DFT results

## BaCaNb2O6 (No. 123), (001)-plane biaxial strain: -2%
PET-OMat-S (machine-learned potential) results
average volume per atom: 13.4 Å^3/atom

## CsCuBr3 (No. 194)
DFT-PBEsol results
average volume per atom: 28.7 Å^3/atom
experiment: CsCuBr3 (C2221): volume = 30.98 Å³/atom (diffraction)

## InAlSb2 (Pmn21)
SevenNet-l3i5+D3(BJ) (machine-learned potential) results
average volume per atom: 31.8 Å^3/atom

## Ge3SiO8 (P2), -2.25% biaxial strain in the (100) plane
DFT-PBEsol results
average volume per atom: 8.6 Å^3/atom

## B4Al2Sb2PN3 (Pm)
DFT-PBEsol results
average volume per atom: 13.5 Å^3/atom

## TaAs (No. 109), (001)-plane biaxial strain: -2.25%
SevenNet-0+D3(BJ) (machine-learned potential) results
average volume per atom: 16.8 Å^3/atom

## BaCdF4 (No. 166)
DFT-PBEsol results
average volume per atom: 16.2 Å^3/atom

## RbKAl2F8 (No. 65)
rVV10 results
average volume per atom: 13.6 Å^3/atom

## cubic perovskite BaZrO3, +1.2% [001] uniaxial strain
DFT-PBEsol results
average volume per atom: 14.8 Å^3/atom
experiment: unstrained BaZrO3 (Pm-3m): volume = 14.73 Å³/atom (diffraction)

## ZrTaSi4 (No. 38)
DFT-PBEsol results
average volume per atom: 15.5 Å^3/atom

## Ag (No. 225)
GFN1-xTB (tight binding) results
average volume per atom: 18.9 Å^3/atom
experiment: volume = 17.06 Å³/atom (diffraction)

## CsVMo2O8 (No. 164)
SCAN results
average volume per atom: 18.6 Å^3/atom
experiment: volume = 18.45 Å³/atom (diffraction)

## cubic BaTiO3 (Pm-3m)
PET-OMat-S+D3(BJ) (machine-learned potential) results
average volume per atom: 12.9 Å^3/atom
experiment: volume = 13.14 Å³/atom (298 K, diffraction)

## TaCrAlC (No. 164), at p = 5 GPa
DFT-r2SCAN results
average volume per atom: 12.4 Å^3/atom

## VSiC2 (No. 156)
PET-OMat-S (machine-learned potential) results
average volume per atom: 11.1 Å^3/atom

## ordered Hf0.25Ti0.75Si (No. 6), Pm configuration, 30% heteroatomic pairs
DFT-r2SCAN results
average volume per atom: 15.3 Å^3/atom

## TiVGeSi3 (No. 5)
DFT-PBEsol results
average volume per atom: 13.6 Å^3/atom

## TlIn2P3 (No. 156), +3% [1-100] uniaxial strain
SevenNet-l3i5 (machine-learned potential) results
average volume per atom: 27.4 Å^3/atom

## rutile SnO2
PBE+D3(BJ) results
average volume per atom: 12.4 Å^3/atom
experiment: volume = 11.92 Å³/atom (diffraction)

## HfMoO5 (No. 107), at p = 5 GPa
DFT-PBEsol results
average volume per atom: 18.3 Å^3/atom

## Fe3Co5 (No. 25), -0.75% [001] uniaxial strain
EAM (force field) results
average volume per atom: 11.3 Å^3/atom

## Li2PbNb2O7 (No. 139)
DFT-PBE results
average volume per atom: 12.2 Å^3/atom

## CuBiO2 (No. 99), at p = 8 GPa
DFT-PBEsol results
average volume per atom: 12.7 Å^3/atom

## WP2 (No. 36)
PET-MAD-S 1.6 (machine-learned potential) results
average volume per atom: 14.8 Å^3/atom
experiment: volume = 14.64 Å³/atom (diffraction)